First-principles data

| Formula | Symmetry | Case | Functional | Remark | Computed smallest direct gap [eV] | experiment |
|---|---|---|---|---|---|---|
| cubic AlSb | F-43m | under biaxial strain of +3% in the (110) plane | GW (G0W0 from PBE) | - | 1.401 | unstrained AlSb (F-43m): smallest direct gap = 2.15 eV |
| tetragonal AlN2Y | P4/mmm | - | rVV10 | doubtful: the gap is so narrow that the bands may be crossed or inverted | 0.113 | - |
| rhombohedral AlGa3O6 | R3 | [11-20] axis strained uniaxially by +3.6% | HSE06@PBE | - | 4.870 | Al0.5Ga1.5O3 (alloy, monoclinic beta, C2/m): band gap = 5.15 eV (film, XPS energy loss onset) |
| AlCl3 | - | 2D slab, strained +1% along both in-plane axes | PBE | - | 5.461 | - |